DFT results

Q: What does r2SCAN+U give for Ca10NiCr9O40 in I-4m2?
A: The net magnetization is 0.00 μB per atom.

Task: estimate the r2SCAN meta-GGA result for a neutral O vacancy in LuY2CuO6 in P-1.
Answer: ΔM_tot per vacancy 2 μ_B

Task: estimate the QSGW result for Sn2TeI2 in R-3m.
Answer: calculated bandgap energy 1.63 eV

Q: What does r2SCAN+U give for Sm2MnRhO6 in P-1?
A: The heat of formation is -2.74 eV per atom.

Task: estimate the r2SCAN meta-GGA result for La2ThScNi2 in Pmm2.
Answer: heat of formation -0.13 eV per atom

Task: estimate the r2SCAN meta-GGA result for the (20-21) surface of NaSrSb in P-62m.
Answer: surface energy per unit area 0.61 J/m^2

Task: estimate the r2SCAN+rVV10 result for Si6Se in Pmma.
Answer: net magnetization 0.00 μB per atom

Task: estimate the the study of a defect (r2SCAN, against HSE06's band edges) result for interstitial H in Ga3As2P in Cmc21.
Answer: ΔHf of the defect at EF = E_VBM + Eg/2 in its most favorable growth limit 2.19 eV

Q: What does HSE06 hybrid DFT give for K4MgS3 in P-1?
A: The calculated bandgap energy is 3.66 eV.

Q: What does r2SCAN+U give for CaFeSnSb2(PO4)6 in R3?
A: The crystallographic density Dx is 3.77 g/cm3 and the decomposition energy ΔEd (compound minus competing phases) is 17 meV/atom.

Q: What does r2SCAN meta-GGA give for MnReO5 in C2/c?
A: The mean atomic volume is 14.9 Å3/atom.

Task: estimate the G0W0@r2SCAN result for K3NdV2O8 in P2_1/m (remark: 4f levels left out).
Answer: lowest direct QP gap from one-shot GW starting from r2SCAN 6.30 eV and difference between the direct and fundamental band gaps (G0W0 from r2SCAN) 0.04 eV

Q: What does r2SCAN+rVV10 give for Cu2MgSnSe4 in I-42m?
A: The crystallographic density Dx is 5.13 g/cm3, the decomposition energy ΔEd (compound minus competing phases) is 29 meV/atom and the cohesion energy is 3.65 eV per atom.
Measurements on Cu2MgSnSe4 (I-42m) find a density of 5.197 g/cm³ (tetragonal, polycrystal, calculated from X-ray cell).

Q: What does the study of a defect (r2SCAN+rVV10, against HSE06's band edges, with one trapped carrier's self-interaction removed) give for Ga on Sn's site in PtSnSbS4Cl3 in P-1?
A: The ΔHf of the defect at EF = E_VBM + Eg/2 in its most favorable growth limit is 0.71 eV.

Task: estimate the r2SCAN meta-GGA result for the (10-12) surface plane of Co3BeAl2 in P-3m1 (no spin).
Answer: workfunction 4.81 eV

Task: estimate the HSE06 hybrid DFT result for PbSiTeO6 in P312.
Answer: calculated bandgap energy 3.83 eV

Q: What does r2SCAN meta-GGA give for Ni3RhPt2 in P4/mmm?
A: The largest atom-resolved magnetic moment is 1.00 μ_B, the volume magnetization μ0M is 0.67 T, the magnitude of the spin polarisation P at the Fermi energy is 59 % and the energy by which FM order is favored over the best competing order is 25 meV per magnetic atom.

Task: estimate the DFT (PBEsol) result for the (1 1 2) surface plane of BaCoGa6 in P4/mmm (no spin).
Answer: surface energy per unit area 0.99 J/m^2

Q: What does r2SCAN meta-GGA give for Nb7SeS in C2/m?
A: The net magnetization is 0.00 μB per atom.

Q: What does r2SCAN meta-GGA give for La4Ti3O12 in P-1?
A: The net magnetization is 0.00 μB per atom.

Q: What does r2SCAN meta-GGA give for Zr2NS2 in P-3m1?
A: The heat of formation is -1.75 eV per atom.

Task: estimate the r2SCAN meta-GGA result for SrIr2BeB in I4mm.
Answer: heat of formation -0.61 eV per atom

Q: What does HSE06 hybrid DFT give for InGa15N16 in I-43m?
A: The calculated fundamental gap including spin–orbit effects is 2.75 eV.

Task: estimate the HSE06 hybrid DFT result for InBr in Cmcm.
Answer: calculated minimum vertical gap between the valence and conduction bands 1.68 eV
Experiment gives it a smallest direct gap of 2.33 eV (2 K, polarised reflection).